Computed values

We ran optB88-vdW on ordered Zr0.5Ti0.5SSe (space group P3m1, no. 156) and found that its average volume per atom is 22.8 Å^3/atom.

We ran MACE-MPA-0 (machine-learned potential) on PbHgSe2 (space group P4/mmm) (at 1.5 GPa) and found that its average volume per atom is 26.5 Å^3/atom.

We ran r2SCAN on ordered W0.5Mo0.5O3 (space group Cmmm, no. 65) (pressure: 10 GPa) and found that its average volume per atom is 14.3 Å^3/atom.

When Ga1 In1 O3 (space group R32, no. 155) ((0001)-plane biaxial strain: -2.4%) is calculated with PET-OMat-S (machine-learned potential), the average volume per atom is 11.3 Å^3/atom. Experiment gives unstrained Ga1 In1 O3 (P63/mmc) a volume of 11.42 Å³/atom (diffraction).

When InGaSe2 (space group R3m) (-0.8% biaxial strain in the (0001) plane) is calculated with PBEsol+D3(BJ), the average volume per atom is 24.7 Å^3/atom.

When ordered W0.5Mo0.5N (space group P-3m1, no. 164) ((11-20)-plane biaxial strain: +3%) is calculated with PBE, the average volume per atom is 10.6 Å^3/atom.

We ran PBE on Cs4WSeO6 (space group P3) and found that its average volume per atom is 28.7 Å^3/atom.

We ran PET-MAD-S 1.6+D3(BJ) (machine-learned potential) on ordered Sn0.5Ge0.5F4 (space group C2/m, no. 12) and found that its average volume per atom is 12.2 Å^3/atom.

When As2 Ca1 Ni2 (space group I4/mmm, no. 139) is calculated with PBE, the average volume per atom is 16.9 Å^3/atom.

We ran PBE on SrIn2Ag (space group P4/mmm) (-1.5% uniaxial strain along [100]) and found that its average volume per atom is 26.6 Å^3/atom.

We ran PBE on Hf2 O8 Si1 Ti1 (space group I-4m2, no. 119) and found that its average volume per atom is 11.7 Å^3/atom.

When Al2 B1 In1 P4 (space group Pmm2, no. 25) is calculated with GFN1-xTB (tight binding), the average volume per atom is 19.9 Å^3/atom.

We ran MACE-MPA-0 (machine-learned potential) on BiO2 (space group P42/mnm) and found that its average volume per atom is 15.9 Å^3/atom. In the lab, BiO2 (P21/m) shows a volume of 23.80 Å³/atom (298 K, diffraction).

When zirconium monosilicide (space group Cmmm, no. 65) is calculated with PBE, the average volume per atom is 18.2 Å^3/atom. In the lab, ZrSi (Cmcm) shows a volume of 17.49 Å³/atom (diffraction).

When Co1 Fe7 Ni6 (space group P4/mmm, no. 123) (uniaxial strain ε = -2.4% along [001]) is calculated with MEAM (force field), the average volume per atom is 11.4 Å^3/atom.

When ordered InTe0.5Se0.25S0.25 (space group P3m1, no. 156) is calculated with PBE+D3(BJ), the average volume per atom is 31.3 Å^3/atom.